Computed values

Within PET-OMat-S (machine-learned potential), ordered InSb₀.₆As₀.₄ (I4̄m2) is found to have an average volume per atom of 33.7 Å3/atom.

Within LDA, rhombohedral Sb (R-3m) (+0.75% biaxial strain in the (0001) plane) is found to have an average volume per atom of 29.1 Å3/atom. Experimentally, unstrained Sb (R-3m) has a volume of 30.14 Å³/atom (diffraction).